Simulation summary

half-Heusler ScPdSb by DFT (PBEsol) (remark: without LO-TO splitting) → maximum zone-center phonon frequency (no LO-TO splitting) 218 cm^-1
BiScO3 (space group R3c), 5 GPa by DFT (PBEsol) → volume 12.9 Å³ per atom [observed: BiScO3 (C2) at ambient pressure: volume 13.73 Å³/atom (diffraction)]
Ti4CN3 (space group Cmmm), +0.5% (100) biaxial strain by DFT (PBE) → maximum distance from C to its first-shell neighbors 2.128 Å, ε⊥ (normal to the (100) plane) -0.266 %
AgPd6AuSn4 (space group P-3m1) by DFT (PBE) → ΔEf -0.40 eV/atom
CrTiCN (space group Pm) by DFT (r2SCAN) → theoretical VBM–CBM gap 0.00 eV
KLaTi2O6 (space group P4/mmm), ordering with P4/mmm symmetry, 67% of pairs unlike by DFT (LDA) → volume 11.5 Å³ per atom
InGa2N3 (space group Imm2) by DFT (r2SCAN) → Voigt–Reuss–Hill shear modulus 88.38 GPa, E_VRH 226.8 GPa, ν_VRH 0.283, empirical-model Hv 13.35 GPa, polycrystalline longitudinal elastic wave velocity vl 6.714 km/s
Ni3Cu3Sn2 (space group Pm), uniaxially strained by -2% along [100] by PET-MAD-S 1.6 (machine-learned potential) → volume 13.1 Å³ per atom
Y2Sc2GaN5 (space group R3m), -2% (0001) biaxial strain by SevenNet-l3i5 (machine-learned potential) → volume 12.2 Å³ per atom
rock-salt CrN by DFT (PBE) (remark: not the ground state; doubtful) → polycrystalline longitudinal elastic wave velocity vl 7.357 km/s, shear sound speed (polycrystalline) 4.050 km/s, Debye temperature ΘD from the average sound velocity 648.3 K
RbScH4 (space group I-4m2) by MACE-MPA-0+D3(BJ) (machine-learned potential) → volume 15.7 Å³ per atom
NaCrO2 (space group C2/m) by revTPSS → CBM effective mass 1.49 m₀
TiO2 (space group P42/mnm), same cell size and shape as SnO2 by MACE-MPA-0 (machine-learned potential) → second-order elastic constant C44 66.50 GPa, ν_VRH 0.200, polycrystalline longitudinal elastic wave velocity vl 6.954 km/s, shear sound speed (polycrystalline) 4.258 km/s, Debye temperature ΘD from the average sound velocity 602.5 K [observed: unstrained TiO2 (rutile, P42/mnm): C44 123.9 GPa (single crystal), Poisson's ratio 0.28, longitudinal speed of sound 9.262 km/s (single crystal, 298 K, Hill average from single-crystal constants, ultrasonic pulse), transverse speed of sound 5.15 km/s (polycrystal), Debye temperature 784.4 K (298 K, from elastic constants, Hill average of single-crystal elastic constants, ultrasonic pulse)]
Ti2SSe2Te (space group P-3m1) by DFT (PBEsol) → density of states within about 0.4 eV of the Fermi energy 0.606 states/eV per atom
ThCr2Si2-type LaCo2P2 (space group I4/mmm) by RPBE → net magnetization 0.17 μ_B/atom [observed: saturation moment per atom 0.16 μB]
Pt2Ti2GeSi3 (space group Pm) by DFT (PBEsol) → volume 15.2 Å³ per atom
Pt2Ge (space group P63/mmc) by revPBE → density of states within about 0.2 eV of the Fermi energy 0.519 states/eV per atom
Fe7Co4Ni3 (space group P4/mmm), uniaxially strained by -2.25% along [001], zero transverse strain by EAM (force field) → strain energy Es 3.333 meV per atom, longitudinal stress in uniaxial tension (+) or compression (−) -4.182 GPa
LuLaRu6Sn4 (space group P6/mmm), 3 GPa by DFT (r2SCAN) → theoretical VBM–CBM gap 0.00 eV
Cu3In5 (space group Pm) by DFT (PBEsol) → volume 19.7 Å³ per atom
TiTaRe2 (space group Pmmm), +2% (010) biaxial strain by DFT (PBEsol) → density of states within about 0.2 eV of the Fermi energy 0.514 states/eV per atom, strain energy Es 14.48 meV per atom, mean in-plane stress σ∥ (positive = tensile) 7.533 GPa
cubic SrTiO3 (space group Pm-3m), -2% biaxial strain in the (001) plane by DFT (LDA) → strain energy Es 13.67 meV per atom, mean in-plane stress σ∥ (positive = tensile) -9.572 GPa
Tl2In2IClBr2 (space group P4mm), uniaxially strained by -2.4% along [110] by HSE06@PBE → theoretical VBM–CBM gap 2.01 eV
KLaAu4O8 (space group I-4), +2% (001) biaxial strain by DFT (PBEsol) → a-axis lattice constant 6.334 Å, lattice constant c 10.03 Å, ρ 9.027 g/cc, mean distance to the closest neighbouring atom 2.095 Å, shortest bond length from O to its first coordination sphere 2.002 Å, maximum distance from O to its first-shell neighbors 2.014 Å
Sc5InN6 (space group Cmmm) by LAK (remark: doubtful: it includes the strain energy of another functional's geometry) → ΔEf -1.72 eV/atom
SnMoS2Se2 (space group P3m1), (0001) in-plane biaxial strain of +1.6%, no out-of-plane cell relaxation by PBE+D3(BJ) → mean distance to the closest neighbouring atom 2.569 Å, shortest bond length from Sn to its first coordination sphere 2.587 Å, maximum distance from Sn to its first-shell neighbors 2.693 Å
MnNbPSb (space group P3m1), 2 GPa by AM05 → density of states within about 0.2 eV of the Fermi energy 0.494 states/eV per atom, average electron speed at the Fermi level 2.654 10⁵ m/s, spin polarisation near the Fermi level -31.07 %, largest local magnetic moment (spin contribution) 1.918 Bohr magnetons
cubic perovskite MgSnO3 by DFT (PBEsol) (remark: without LO-TO splitting) → maximum zone-center phonon frequency (no LO-TO splitting) 783 cm^-1
TaVS5 (space group Pm) by PET-MAD-S 1.6 (machine-learned potential) → minimum optical phonon frequency ω_min at the Γ point (imaginary modes negative) 32.51 cm^-1
SnCdS2 (space group P4/mmm) by MS2 (remark: doubtful: it includes the strain energy of another functional's geometry) → ΔEf -0.46 eV/atom
BaTiO3 (space group Amm2), +1.2% (001) biaxial strain by DFT (PBE) → strain energy Es 3.250 meV per atom, mean in-plane stress σ∥ (positive = tensile) 3.459 GPa
CrOCl (space group P2/c) by rev-vdW-DF2 (remark: doubtful) → CBM effective mass 2.49 m₀